DFT results

r2SCAN+D3(BJ)-ATM run on Cu₃Se₂ (space group P4̄2₁m, No. 113), +2% (001) biaxial strain finished: density of states within about 0.2 eV of the Fermi level = 0.835 states/eV per atom
LDA run on bcc In finished: density of states within about 0.2 eV of the Fermi level = 0.447 states/eV per atom, mean Fermi velocity = 15.46 10⁵ m/s, elastic constant C11 = 44.71 GPa, elastic constant C12 = 49.37 GPa, elastic constant C44 = 11.45 GPa
PW91 run on CdMg3SeTe3 (space group P4/mmm) (remark: doubtful) finished: density of states within about 0.2 eV of the Fermi level = 0.078 states/eV per atom
GGA-PBE run on AgCu₂Sn (space group Pmmn, No. 59) finished: density of states within about 0.2 eV of the Fermi level = 0.258 states/eV per atom
SCAN run on Fe₂OS (space group R3m, No. 160) (remark: doubtful) finished: density of states within about 0.2 eV of the Fermi level = 0.460 states/eV per atom
LAK run on GeTaCSn (space group P3m1) finished: density of states within about 0.2 eV of the Fermi level = 0.613 states/eV per atom
GGA-PBE run on HfTi₄N₅ (space group I4/m, No. 87), +2% [001] uniaxial strain finished: density of states within about 0.2 eV of the Fermi level = 0.437 states/eV per atom, energy relative to the unstrained cell = 5.974 meV/atom, uniaxial stress, positive in tension = 9.619 GPa
GGA-PBEsol run on beta-brass (CuZn), -3.6% (110) biaxial strain finished: density of states within about 0.2 eV of the Fermi level = 0.237 states/eV per atom, mean Fermi velocity = 13.24 10⁵ m/s, energy relative to the unstrained cell = 29.47 meV/atom, mean in-plane stress, positive in tension = -11.88 GPa
LDA run on Zn₃Mn (space group Pm3̄m, No. 221) (remark: not the ground state) finished: density of states within about 0.2 eV of the Fermi level = 0.550 states/eV per atom, mean Fermi velocity = 3.898 10⁵ m/s, spin polarisation near the Fermi level = 9.64 %, largest spin moment on one atom = 2.022 μB [experiment: Zn3Mn (α): ordered moment = 2.5 μB (for Mn, neutron diffraction)]
PW91 run on Nb2WMo2 (space group C2/m), +2.4% uniaxial strain along [010], other dimensions held finished: density of states within about 0.2 eV of the Fermi level = 0.545 states/eV per atom
GGA-PBEsol run on FeAl (space group Pm3̄m, No. 221), at 7.5 GPa finished: density of states within about 0.2 eV of the Fermi level = 1.032 states/eV per atom, mean Fermi velocity = 3.393 10⁵ m/s, spin polarisation near the Fermi level = -68.58 %, largest spin moment on one atom = 0.668 μB, Drude plasma energy (mean over directions) = 6.130 eV, resistivity times mean free path, ρλ (mean over directions) = 5.761 10⁻¹⁶ Ω m² [experiment: FeAl (Pm-3m) at ambient pressure: ordered moment = 0 μB (for Fe)]
GGA-PBEsol run on FePdB₂ (space group Pmc2₁, No. 26), lattice fixed to that of FeCoB₂ (remark: doubtful) finished: density of states within about 0.2 eV of the Fermi level = 0.167 states/eV per atom
LAK run on TaMoS₃Se (space group P3m1, No. 156) finished: density of states within about 0.2 eV of the Fermi level = 0.385 states/eV per atom
r2SCAN+rVV10 run on TiPdGe (space group P6̄2m, No. 189) finished: density of states within about 0.2 eV of the Fermi level = 0.442 states/eV per atom
MS2 run on InPbTe (space group R-3m) finished: density of states within about 0.2 eV of the Fermi level = 0.196 states/eV per atom
GGA-PBE run on MoP (space group P6₃/mmc, No. 194) finished: density of states within about 0.2 eV of the Fermi level = 0.422 states/eV per atom, mean Fermi velocity = 6.078 10⁵ m/s
GGA-PBEsol run on Ag₅CdSn₂ (space group Pmm2, No. 25), -1% [100] uniaxial strain finished: density of states within about 0.2 eV of the Fermi level = 0.245 states/eV per atom, energy relative to the unstrained cell = 0.386 meV/atom, uniaxial stress, positive in tension = -0.699 GPa
r²SCAN run on BiTaSe₄ (space group P6̄m2, No. 187), -1.5% (0001) biaxial strain finished: density of states within about 0.2 eV of the Fermi level = 0.698 states/eV per atom
RPBE run on SiGe (space group P6₃/mmc, No. 194) finished: density of states within about 0.2 eV of the Fermi level = 0.357 states/eV per atom, mean Fermi velocity = 11.87 10⁵ m/s, energy relative to the zinc blende structure = 350.8 meV/atom
GGA-PBE run on Nb3Ta3PtAl (space group R3) finished: density of states within about 0.2 eV of the Fermi level = 1.351 states/eV per atom
GGA-PBEsol run on CaLaSn₆ (space group P4/mmm, No. 123), +2% (110) biaxial strain finished: density of states within about 0.2 eV of the Fermi level = 0.497 states/eV per atom, energy relative to the unstrained cell = 7.308 meV/atom, mean in-plane stress, positive in tension = 2.111 GPa
GGA-PBEsol run on PtCu₃Al₆ (space group Pm, No. 6), ε = +2% along [001], all other strain components zero finished: density of states within about 0.2 eV of the Fermi level = 0.273 states/eV per atom, energy relative to the unstrained cell = 3.534 meV/atom, uniaxial stress, positive in tension = 3.866 GPa
LDA run on RbSbP2 (space group Fd-3m), on the lattice of CsSbP2 finished: density of states within about 0.2 eV of the Fermi level = 0.883 states/eV per atom
GGA-PBE run on CrMoN₂ (space group P6₃/mmc, No. 194) (remark: doubtful) finished: density of states within about 0.2 eV of the Fermi level = 0.639 states/eV per atom
GGA-PBE run on PdCuSnBi (space group Pmm2, No. 25), lattice fixed to that of AuCuSnBi finished: density of states within about 0.2 eV of the Fermi level = 0.514 states/eV per atom
revPBE run on TiPdSi₂ (space group P2₁/m, No. 11), -1.6% (100) biaxial strain finished: density of states within about 0.2 eV of the Fermi level = 0.341 states/eV per atom
r²SCAN run on WN (space group P63mc) finished: density of states within about 0.2 eV of the Fermi level = 0.655 states/eV per atom, mean Fermi velocity = 4.067 10⁵ m/s
GGA-PBE run on ZrTi2N3 (space group I4/mmm), +1% biaxial strain in the (001) plane finished: density of states within about 0.2 eV of the Fermi level = 0.401 states/eV per atom, energy relative to the unstrained cell = 3.935 meV/atom, mean in-plane stress, positive in tension = 5.763 GPa
LDA run on FePd (space group R3̄m, No. 166), -1% (101̄0) biaxial strain finished: density of states within about 0.2 eV of the Fermi level = 0.803 states/eV per atom, mean Fermi velocity = 4.025 10⁵ m/s, spin polarisation near the Fermi level = -65.97 %, largest spin moment on one atom = 2.778 μB, energy relative to the unstrained cell = 2.989 meV/atom, mean in-plane stress, positive in tension = -3.636 GPa [experiment: unstrained FePd (CuAuI type, P4/mmm): ordered moment = 2.85 μB (for Fe)]
LDA run on MnSe (space group P4/nmm) finished: density of states within about 0.2 eV of the Fermi level = 0.712 states/eV per atom, mean Fermi velocity = 2.432 10⁵ m/s, spin polarisation near the Fermi level = 8.47 %, largest spin moment on one atom = 1.235 μB
GGA-PBE run on SrPb (space group Cmcm, No. 63) finished: density of states within about 0.2 eV of the Fermi level = 0.445 states/eV per atom, mean Fermi velocity = 4.907 10⁵ m/s
GGA-PBE run on HfTaNb₂N₄ (space group C2/m, No. 12), -2% [100] uniaxial strain finished: density of states within about 0.2 eV of the Fermi level = 0.327 states/eV per atom, energy relative to the unstrained cell = 4.115 meV/atom, uniaxial stress, positive in tension = -5.749 GPa